Computed values

SevenNet-0 (machine-learned potential) gives LiFe6In3Sb3 in P-6m2 a formation energy from the elements of 0.0 eV per atom.

GW (G0W0 from PBE) predicts that Rb2PdC2 in P-3m1 has a calculated smallest direct gap of 2.186 eV. In the lab, it shows a smallest direct gap of 2.77 eV (powder, diffuse reflectance).

WC gives RuCoPd2Si8 in P2/m (at 2.5 GPa) an average volume per atom of 15 A^3/atom.

AM05 predicts that B2NAs in Pm (under +3% shear between [001] and [010]) has an average DOS within approximately ±0.4 eV of the Fermi level of 0.122 states/eV per atom.